First-principles data

According to PET-MAD-S 1.6 (machine-learned potential), LaZr in #221 has a volume per atom of 28.1 Å³/atom.

At the PET-OMat-S (machine-learned potential) level, FeCoNi4Zn2C2 in #139 shows a volume per atom of 10.5 Å³/atom.

According to HSE06, C40 TiSi2 (P = 3 GPa) has a volume per atom of 13.6 Å³/atom. Measurements on TiSi2 (Fddd) at ambient pressure find a volume of 14.14 Å³/atom (diffraction).

At the PBEsol+SOC level, stannite Cu2HgGeS4 in I-42m (-2% uniaxial strain along [100]) shows a volume per atom of 19.3 Å³/atom. As measured, unstrained Cu2HgGeS4 (I-42m) has a volume of 19.84 Å³/atom (diffraction).

According to HISS, MnAl2HfO6 in #146 (remark: not the ground state) has a volume per atom of 9.8 Å³/atom.

At the SOGGA level, Mo2IrPt5 in #38 shows a volume per atom of 14.7 Å³/atom.

At the r2SCAN+D3(BJ) level, PtNb2S6 in #12 (biaxially strained by -1.2% in the (001) plane) shows a volume per atom of 18.8 Å³/atom.

According to revTPSS, LaScOSe2 in #129 has a volume per atom of 22.2 Å³/atom.

According to PBEsol, TaCo2Al in Fm-3m has a volume per atom of 12.8 Å³/atom.

At the r2SCAN+D3(BJ) level, NbS3 in #63 shows a volume per atom of 18.2 Å³/atom.

According to HSE06, PbHg3SSe3 in #156 (biaxially strained by -4.5% in the (0001) plane) has a volume per atom of 29.2 Å³/atom.

At the AM05 level, C14 TaCo2 in P63/mmc shows a volume per atom of 12.1 Å³/atom. As measured, TaCo2 (Fd-3m) has a volume of 12.59 Å³/atom (diffraction).

At the HSE06 level, Ti5Ga3 in #65 shows a volume per atom of 15.9 Å³/atom. As measured, Ti5Ga3 (P63/mcm) has a volume of 16.55 Å³/atom (diffraction).

According to HSE06, Sr2Ca2Sb2Se in #139 (P = 1 GPa) has a volume per atom of 34.0 Å³/atom.

According to r2SCAN, MnCoB2 in #26 has a volume per atom of 8.0 Å³/atom.

At the PET-OMat-S (machine-learned potential) level, Cr2Mn3Al in #123 (P = 7.5 GPa) shows a volume per atom of 11.1 Å³/atom.

According to r2SCAN+D3(BJ), fcc Ar in #225 (remark: doubtful: two programs disagree under rVV10) has a volume per atom of 37.1 Å³/atom.

According to MACE-MPA-0 (machine-learned potential), Ti2PtNiGe2 in #160 has a volume per atom of 16.7 Å³/atom.

According to rVV10, CH4N2O in P21212 (remark: doubtful) has a volume per atom of 8.1 Å³/atom.

According to PET-OMat-S (machine-learned potential), K2In2S3Te in #5 has a volume per atom of 33.4 Å³/atom.

According to MACE-MPA-0 (machine-learned potential), BaCu2O3 in Cmmm has a volume per atom of 15.5 Å³/atom.

At the r2SCAN level, SrB2S4 in #148 shows a volume per atom of 22.6 Å³/atom. Experimentally, it has a volume of 21.93 Å³/atom (diffraction).

At the r2SCAN level, Pd5Cu3 in #123 shows a volume per atom of 13.7 Å³/atom.

At the MACE-MPA-0 (machine-learned potential) level, IrPdNi4Ge4Si2 in #107 (biaxially strained by +0.8% in the (100) plane) shows a volume per atom of 14.1 Å³/atom.